crystal & space group & case & experiment & theory & remark & result \\
\hline
ordered Cd$_{0.5}$Hg$_{0.5}$Cl$_2$ & C2/m & - & - & DFT-LDA & - & mean electron effective mass 0.37 electron masses \\
LaLuO$_3$ & P2$_1$/m & (100) face, thickness t = 11.9 Å & - & PBE+D4 & doubtful: it includes the strain energy of another functional's geometry & surface energy 0.91 J/m² \\
ordered Hf$_{0.5}$Zr$_{0.5}$Se$_2$ & P$\bar{3}$m1 & neutral zirconium monovacancy, supercell size: 24 atoms, reference: pure elements & - & PET-OMat-S+D3(BJ) (machine-learned potential) & - & formation energy 7.19 eV \\
ordered CdS$_{0.25}$Se$_{0.25}$Te$_{0.5}$ & R3m & (11$\bar{2}$0) face, thickness t = 6.6 Å & - & GGA-PBEsol & - & electron affinity 3.98 eV \\
Ba$_2$N & R$\bar{3}$m & (11$\bar{2}$0) face, thickness t = 6.0 Å & - & GGA-PBEsol & - & density of states within about 0.2 eV of the Fermi level 0.539 states/eV per atom \\
Ag$_6$AsPS$_8$ & Pm & - & - & r²SCAN & doubtful: it includes the strain energy of another functional's geometry & energy of mixing from Ag3PS4 and Ag3AsS4 in the Pmn21 structure 1.043 meV/atom \\
Sn2SSe3 & P21/m & - & - & PBE0@PBE & - & calculated smallest direct gap 2.036 eV \\
GaAl$_2$As$_3$ & Imm2 & (100) face, thickness t = 4.0 Å & - & GGA-PBE & - & calculated band gap 1.77 eV \\
WIr3O8 & Cmmm & neutral O vacancy (site 3 of 3), 24-atom cell, from the pure elements & - & r²SCAN+rVV10 & doubtful: it includes the strain energy of another functional's geometry & formation energy 4.59 eV \\
OsCoSb4 & P2/m & - & - & GGA-PBE & doubtful & density of states within about 0.2 eV of the Fermi level 0.167 states/eV per atom \\
γ-CuBr & F$\bar{4}$3m & - & volume = 23.09 Å³/atom (diffraction) & r²SCAN & - & volume 22.6 Å³ per atom \\
YSc2In2N5 & C2/m & (100) surface, 14.0 Å film & - & GGA-PBEsol & - & mean distance to the nearest neighbour 2.199 Å; distance between the film's outermost nuclei 12.70 Å; shortest distance between two atoms 2.014 Å \\